Calculated properties

wolframite-type MoMgO4, -2.4% biaxial strain in the (001) plane | HSE06 | calculated band gap: 3.94 eV [experimental value: MoMgO4 (C2/m): optical gap 4.97 eV (the energy at which the edge's Urbach tails converge, from 100 to 500 K, by optical absorption, on a single crystal)]
Ga2AgAsTe2 (I-4m2) | PBE0+SOC | calculated band gap: 1.08 eV
Ru3V (Pm-3m) | HISS | calculated band gap: 0.00 eV
MoGe2C3 (P3m1) | HSE06 | calculated band gap: 0.00 eV
Rh2O3(II)-type In2O3, +4.5% biaxial strain in the (001) plane, other dimensions held | PBEsol | calculated band gap: 0.34 eV [experimental value: unstrained In2O3 (cubic bixbyite, Ia-3): band gap 2.7 eV (single crystal, photoemission)]
PtHf2S4Se2 (P3m1) | SCAN | calculated band gap: 0.70 eV
SnHfS4 (P3m1), +4.5% uniaxial strain along [1-100], other dimensions held | SCAN0 | calculated band gap: 2.81 eV
Al2CuCo3 (P4mm), +3% biaxial strain in the (001) plane | HSE06 | calculated band gap: 0.00 eV